Calculated properties

Experimentally, Cu2O (Pn-3m) has a volume of 12.96 Å³/atom (diffraction). Calculations on cuprite (Cu2O) with DFT-PBE yield a volume of 13.3 Å³/atom.